## zinc-blende GaN (space group F-43m), -2.4% biaxial strain in the (110) plane
Tersoff (force field) results
volume: 11.0 Å³ per atom
observed: unstrained GaN (P63mc): volume = 11.52 Å³/atom (diffraction)